First-principles data

At the PBE level, WN in P63/mmc (-3% biaxial strain in the (0001) plane) shows a volume per atom of 9.8 A^3/atom. As measured, unstrained WN (P-6m2) has a volume of 10.23 Å³/atom (diffraction). At the HSE06@PBE level, SnPSe₃ in C2/m shows a calculated lowest direct band-gap energy E_dir of 1.098 eV. Experimentally, SnPSe3 (Pc) has a band gap of 2.0 eV (77 K).